According to HSE06, rhombohedral BaLa2Fe intermetallic in #160 has a volume of 36.9 Å^3/atom.
At the PBEsol level, hexagonal BaAg2 intermetallic in #191 shows a volume of 28.2 Å^3/atom. In experiments on BaAg2 (Imma), the volume is 28.16 Å³/atom (diffraction).